Simulation summary

orthorhombic TlF in Pbcm, ultrathin sheet, thickness 1 layer
functional: HSE06@PBE
calculated band gap: 4.5 eV

trigonal ordered In0.5Ga0.5P in P3m1, (11-20) surface plane, 4.0 Å thick film
functional: HSE06@PBE
calculated band gap: 2.6 eV
experiment: bulk In0.5Ga0.5P (alloy, F-43m): band gap 1.9 eV (295 K)

WMoGe2, (11-20) film, about 10 Å thick, with As for the outermost Ge
functional: HSE
calculated band gap: 0.0 eV

monoclinic Be2MgSe3 in Cc, (010) surface plane, 5.8 Å thick film
functional: HSE
calculated band gap: 3.3 eV